spinel Mg$_2$GeO$_4$ was studied in r²SCAN, where its conduction-band density of states effective mass equals 0.35 m_e, its m*$_e$ along the lightest axis equals 0.36 m_e, its m*$_e$ along the heaviest axis equals 0.36 m_e, its energy separation to the next conduction band at the CBM equals 1.49 eV, its m*$_{DOS}$,h equals 8.12 m_e and its lowest hole effective mass in any crystal direction equals 2.53 m_e. ScKBrCl$_2$ (Cmcm, #63) was studied in r2SCAN+rVV10, from the optical spectrum, where its ħω_p (Drude) equals 2.16 eV. hexagonal Li3P (P63/mmc) was studied in r²SCAN, where its net magnetization equals 0.0 μ_B/atom. Measurements on SnYb (P4/mmm) find a volume of 27.06 Å³/atom (diffraction). SnYb (P4/mmm, #123) was studied in r²SCAN, where its volume equals 26 Å3/atom. Al$_5$CuMo$_2$ (P$\bar{4}$m2, #115) was studied in PBEsol, at 300 K with vibrations, where its PBEsol volume at 300 K including vibrational effects equals 14.45 Å3/atom. Ba2GeS3F2 (Pnma) was studied in DD-r2SCANH with spin-orbit coupling, where its calculated band-gap energy equals 4.7 eV. ZrOH (F$\bar{4}$3m, #216) was studied in a learned potential, on a structure that the potential relaxed and DFT didn't, where its equilibrium volume V$_0$ from ML force field relaxation only (no DFT relaxation) equals 10.32 Å3/atom, its formation energy from a machine-learning potential on its own relaxed structure without DFT relaxation equals -1.899 eV/atom and its MLIP energy above competing phases (MLIP-relaxed structure, no DFT relaxation) equals 305 meV atom⁻¹. Ga$_2$Te$_3$ (Cc, #9) was studied in r²SCAN, where its minimum vertical gap E$_g$,dir of the model's initial r²SCAN bands equals 1.12 eV. GaCuI$_4$ (I$\bar{4}$, #82) (temperature: 300, bands: hse06, carriers: holes, doping: 19) was studied in derived from HSE06 and from r2SCAN's bands fitted to HSE06's (with spin-orbit coupling), where its calculated band gap in the presence of spin-orbit coupling equals 2.51 eV. Sc$_3$CS$_2$ (P$\bar{3}$m1, #164) was studied in PBEsol, where its smallest principal value of the phonon-limited resistivity tensor at 300 K equals 19.94 μΩ·cm, its ρ$_{max}$/ρ$_{min}$ over crystal directions equals 1.06, its phonon-limited electrical resistivity at 77 K from the Ziman formula equals 1.84 μΩ·cm, its relative temperature coefficient of the electron-phonon resistivity, d(ln ρ)/dT, at 300 K equals 0.41 % per K, its Drude relaxation time at 300 K equals 12.3 fs and its unscreened plasma energy ħω_p calculated with the PBEsol functional equals 4.42 eV. CuCaSi (P$\bar{6}$m2, #187) was studied in PBEsol with the coupling to phonons, where its electronic heat capacity coefficient γ$_{el}$ equals 5.27 mJ/(mol K²). CsHS (P4/nmm) was studied in HSE06, where its calculated smallest valence-to-conduction band separation at the same k-point equals 4.14 eV. Rb2Hg3Cl4 (I4/mmm) was studied in r²SCAN, where its ρ$_{calc}$ equals 5.04 g/cm³, its energy relative to the most stable decomposition products equals 125 meV atom⁻¹ and its cohesive energy equals 2.08 eV/atom. PtBaSb (P$\bar{6}$m2, #187) was studied in r2SCAN+rVV10, where its smallest eigenvalue of the plasma frequency tensor equals 1.66 eV, its solar absorptivity of a planar surface equals 51 %, its plasmonic quality factor −ε$_1$/ε$_2$ at 633 nm equals 0.43, its R at 633 nm equals 53 %, its visible light transmittance of a film 10 nm thick equals 55 % and its variation of reflectance R with polarisation at 633 nm equals 39 points. Within r²SCAN, MgLa$_2$Si$_2$Te$_2$ (P$\bar{3}$m1, #164) is found to have a volume of 27 Å3/atom. orthorhombic SnF$_2$ was studied in the Bethe-Salpeter equation (on r2SCAN's bands), where its lowest singlet exciton binding energy from the Bethe–Salpeter equation equals 0.828 eV and its singlet–triplet energy gap ΔE$_{ST}$ equals 849.5 meV. Ba$_2$H$_2$S (P$\bar{3}$m1, #164) was studied in r²SCAN, where its ρ$_{calc}$ equals 3.95 g/cm³, its energy relative to the most stable decomposition products equals 23 meV atom⁻¹ and its cohesive energy equals 3.67 eV/atom. Within r2SCAN+rVV10, Au$_2$Ag$_2$BaSb$_2$ (R$\bar{3}$m, #166) is found to have a ΔH$_f$ of -0.3 eV/atom. Within r²SCAN, Pd$_3$KP$_4$ (P6/mmm, #191) is found to have a highest Γ-point phonon frequency without LO–TO splitting of 554 1/cm, a lowest optical phonon frequency of 43 1/cm and a frequency ω for in-phase motion of potassium and its periodic copies of 52 1/cm. Within r2SCAN+rVV10 with independent particles and HSE06's gap, at long wavelengths, CsAsH$_2$ (Amm2, #38) (gap: HSE06, wavelength: 589, thickness: 500) is found to have a long-wavelength refractive index (IPA) of 1.99 and an IPA birefringence Δn(0) in the static limit of 0.017. B$_2$SO$_6$ (C2, #5) was studied in r2SCAN+rVV10, where its volume equals 11 Å3/atom. Within HSE06, Li$_2$B$_2$S$_5$ (Cmcm, #63) is found to have a calculated smallest valence-to-conduction band separation at the same k-point of 3.52 eV. Within r2SCAN+rVV10, Ti$_3$AgS$_6$ (R$\bar{3}$, #148) is found to have a net magnetization of 0.0 μ_B/atom. Cd$_2$S$_2$O$_4$ (I$\bar{4}$2d, #122) was studied in HSE06, where its calculated band-gap energy equals 4.1 eV.